Calculated properties

Hf2V7C6 [#1], in the Hf2Nb7C6 lattice
functional: DFT-PBEsol
average DOS within approximately ±0.4 eV of the Fermi level: 0.692 states/eV per atom

YUO4 [#123]
functional: PBEsol+U+SOC
remark: doubtful
average DOS within approximately ±0.2 eV of the Fermi level: 0.186 states/eV per atom

GaAl6Sb4As3 [#160]
functional: BEEF-vdW
CBM effective mass: 0.08 m0

Li2PbGeS3Se [Cc]
functional: PET-OMat-S (machine-learned potential)
formation energy: -0.80 eV atom⁻¹

BaIr2Ga5 [#71]
functional: DFT-PBEsol
remark: without LO-TO splitting
highest-frequency Γ mode without LO–TO splitting: 326 cm^-1

HfTi3N2 [P4mm], +0.75% uniaxial strain along [001]
functional: DFT-PBEsol
average volume per atom: 12.8 Å^3/atom

BaMgAgGa [R3m], +1.2% uniaxial strain along [0001]
functional: DFT-r2SCAN
lattice constant a: 4.723 Å
c-axis lattice parameter: 17.79 Å
ρ_calc: 4.917 g/cm3
average nearest-neighbor distance: 2.908 Å
shortest Ag–neighbor distance in the first coordination shell: 2.753 Å
longest Ag bond length in the first coordination shell: 2.884 Å

silicon carbide [#156], +2% axial strain in the [1-100] direction
functional: DFT (LDA)
CBM effective mass: 0.36 m0
measured: unstrained SiC (alpha, wurtzite, P63mc): electron mass 0.6 m_e (300 K)

Pt2CuZn [#47]
functional: PET-OMAD-S (machine-learned potential)
formation energy: -0.36 eV atom⁻¹

dicobalt boride [#140], under biaxial strain of +2.4% in the (001) plane
functional: DFT-r2SCAN
remark: doubtful
average volume per atom: 8.8 Å^3/atom
measured: unstrained Co2B (I4/mcm): volume 8.85 Å³/atom (diffraction)

CrSbS4, nanosheet
functional: DFT-PBEsol
remark: not the ground state
average DOS within approximately ±0.4 eV of the Fermi level: 0.398 states/eV per atom
spin polarization around the Fermi energy: 63.37 %
largest atomic spin magnetic moment: 2.408 Bohr magnetons

CoMn2VO6 [R3]
functional: DFT-PBEsol
remark: doubtful
B0: 172 GPa